Computed values

rev-vdW-DF2 run on the reaction Cu(CF3C(O)CC(CF3)O)* → Cu* + CF3C(O)CC(CF3)O* on Al/Cu-terminated θ-CuAl2(101) (remark: an earlier saddle may be higher) finished: stretched Cu-C bond length in the TS geometry (bond breaking) = 2.82 angstrom, magnitude of the TS imaginary frequency with the slab atoms held fixed = 23 1/cm, net Bader charge on the adsorbate in the activated complex = -2.57 e, E_ZPE(TS) − E_ZPE(IS) = 0.01 eV
PBEsol run on Si(110) slab with H atoms on the remaining surface sites, band of the antisymmetric Si-Cl stretch of Cl bonded to Si (one mode per cell) at the reacting site after the step SiHCl3(g) → SiHCl2* + Cl* (at two bonded surface atoms (bare Ge and bare Ge)), 1.3 nm² cell (remark: not checked against measurements; the product may have lower forms) finished: IR band intensity per simulation cell (electric field along the surface normal) = 0.1 km/mol
r2SCAN run on an N vacancy with added 2 H near the interface of Al2O3 on Al0.25Ga0.75N(0001), 1.5 Å into the Al0.25Ga0.75N from interface 1, the Ga face, (0001), of Al0.25Ga0.75N against Al2O3 (remark: one site in one model; its depth differs with its charge; this method missed its lab check) finished: r(O-H) at charge +3 = 0.969 angstrom, harmonic O-H stretching-mode wavenumber (q = +3) = 3650 1/cm, anharmonic ν̃(O–H) stretch, charge state +3 = 3454 1/cm, harmonic O-D stretching-mode wavenumber in the +3 charge state = 2657 1/cm, anharmonic O-D stretch wavenumber at charge state +3 = 2553 1/cm
LAK on r²SCAN geometries run on amorphous InGaZnO4, Ga atom (neighbours O at 1.83, 1.83 and 1.87 Å; nearest metal Zn at 2.91 Å; 2.07 Å from the defect) at an O vacancy holding one H (charge 0; as H on metal; the missing O was bonded to 1 Ga and 3 Zn; nearest metals Zn at 1.7 Å, Zn at 1.9 Å, Ga at 2.1 Å, Zn at 2.2 Å and In at 3.4 Å) (remark: not checked against measurements; a learned potential made the glass; it may ionize in a larger cell; the isotropic part lacks core polarization; this form is never the stable one in HSE06) finished: a_iso for ⁶⁹Ga = 463 MHz, principal ⁶⁹Ga hyperfine coupling constant of smallest magnitude = 426 MHz, ⁶⁹Ga hyperfine principal value (intermediate in magnitude) = 430 MHz, largest-magnitude principal component of the gallium-69 hyperfine interaction = 532 MHz
PBEsol run on TiSi2 [Cmcm], C49 structure, axes a < c < b finished: cell length a = 3.516 angstrom, cell parameter along the b axis = 13.351 angstrom, unit-cell parameter c = 3.559 angstrom; vs observed: TiSi2 (Cmcm): a = 3.55, b = 13.49, c = 3.55 Å (film, X-ray diffraction, on the paper's own axes)
harmonic transition-state theory on optB88-vdW//rev-vdW-DF2 run on reaction Mo((CH3)3CN)2Cl2* → Mo((CH3)3CN)2Cl* + Cl* on Mo(110) precovered with 2.3 (CH3)3CN per nm², 1.75 nm² cell (remark: the same calculation in rev-vdW-DF2 missed its lab check on clean surfaces' barriers; the saddle has no imaginary mode on a rigid slab; may be too fast, as any rise to the separated fragments isn't counted) finished: log10 of the reactive sticking coefficient at 300 °C, neglecting site blocking by the layer = 0.0
harmonic transition-state theory on optB88-vdW//rev-vdW-DF2 run on elementary step SiCl4* → SiCl3* + Cl* on CoSi2(111) (Si termination) with N,N'-diisopropylacetamidinate pre-adsorbed at 1.3 per nm², 1.49 nm² cell, iPr-amd: N,N'-diisopropylacetamidinate (remark: the same calculation in rev-vdW-DF2 missed its lab check on clean surfaces' barriers; the saddle is mainly another motion than the bond's breaking; may be too fast, as any rise to the separated fragments isn't counted) finished: lg(k_fwd/s⁻¹) at 200 °C = 1.8, lg(k_fwd/s⁻¹) at 300 °C = 3.7, lg(k_fwd/s⁻¹) at 400 °C = 4.9, log10 of the reactive sticking coefficient at 300 °C, neglecting site blocking by the layer = -6.9
r²SCAN+rVV10 run on hydroxylated (111) facet of bixbyite-structured In2O3 with 3.4 bridged OH groups/nm², band of the In-O stretch of OH bonded to Hf and In (mixed with the symmetric In-O stretch of OH bonded to three In; one mode per cell) at the reacting site after the step O-H* + HfCl4 → O-HfCl3* + HCl, 1.8 nm² cell (remark: the product may have lower forms) finished: average length of the stretching bonds = 2.178 angstrom, Cartesian spring constant between the bonded atoms along the internuclear axis = 5.6 eV/Å²
r2SCAN run on regular In-O bond near the interface of Al2O3 on In-terminated InP(001), 0.5 Å into the amorphous Al2O3 from interface 1, the upper cation-terminated (001) face of InP against Al2O3, total charge 0, reaction: In-O + H2 → In-H + H-O (remark: one path at one site in one model; the bonds that change differ from those named; may include a change elsewhere in the stack; not checked against measurements) finished: forward barrier height = 0.28 eV
r2SCAN run on amorphous La2Si2O7 with one added Rh atom, charge 0, mean over cells' lowest sites (remark: a learned potential made the glass) finished: Bader effective charge of Rh, positive for electron loss = 0.10 e, N↑ − N↓ = 1 μ_B
binary-encounter-Bethe (BEB) theory on G0W0 levels//ωB97X-D3(BJ) run on gaseous As(NMe2), name: (dimethylamido)arsenic (remark: not checked against measurements; a ground state's spin is unsure) finished: electron energy at the ionization cross section maximum = 66 eV
HSE06 run on 4H-SiC [P63mc], Sc on Si's site next to interstitial C, on the quasi-cubic site of Si, net spin 1 μB at charge 0 and 0 μB at charge -1, in a metastable form at charge -1 finished: (0/1-) acceptor level above the valence band = 2.04 eV, (0/1-) acceptor level below the conduction band = 1.10 eV